First-principles data

Within HISS, orthorhombic InAl₂AsSb₂ (Imm2) is found to have a calculated band gap of 1.8 eV.
Ta4Ru2NiPdSn4 (I-4) was studied in BEEF-vdW, where its calculated band gap equals 0.5 eV.
Within DFT-HSE06, a (100) slab of tetragonal Ga₅P₄As (I4̄m2) (7.8-Å-thick slab) is found to have a calculated band gap of 1.8 eV. As measured, bulk Ga5P4As (alloy, F-43m) has a band gap of 2.2 eV (300 K).
A (101̄0) slab of hexagonal Fe₃Al₂Ge (P6₃/mmc) (8.4-Å-thick slab) was studied in PBEsol+DMFT, where its calculated band gap equals 0.0 eV.
The (010) surface of Ti2Te3 (C2/m) (7.5 Å film) was studied in TM (remark: doubtful: the gap is so narrow that the bands may be crossed or inverted), where its calculated band gap equals 0.1 eV.
A (100)-cut slab of Cs₃Rb₂I₅ (roughly 8 Å in thickness, a {211} face of the cubic parent, outermost cesium substituted with potassium) was studied in DFT-r2SCAN, where its calculated band gap equals 3.5 eV.
Within DFT (LDA), PbSn4S5 (I4) (remark: doubtful: the cells may differ in a second way, such as a distortion that only some of them made, so their differences needn't come from the stated change) is found to have a calculated band gap of 0.5 eV.
tetragonal FeNiCu₂ (P4mm) was studied in DFT-r2SCAN, where its calculated band gap equals 0.0 eV.